Simulation summary

Compound & Symmetry & Theory & Remark & E_form [eV per atom] & lab value \\
\hline
tetragonal KO2 & - & r²SCAN & - & -0.95 & formation enthalpy -284.93 kJ/mol (298 K) \\
PbCuAsS3 & Pmn21 & r²SCAN & - & -0.40 & - \\
monoclinic ZrS3 & #11 & HSE06 & - & -1.38 & formation enthalpy -619.8 kJ/mol, or -1.606 eV/atom (powder, assessed value from Chemical Thermodynamics of Zirconium) \\
beta-Ag8SnSe6 & - & vdW-DF-cx & it relaxed far from the starting structure & -0.09 & formation enthalpy -320.4 kJ/mol, or -0.2214 eV/atom (EMF with Ag4RbI5 solid electrolyte) \\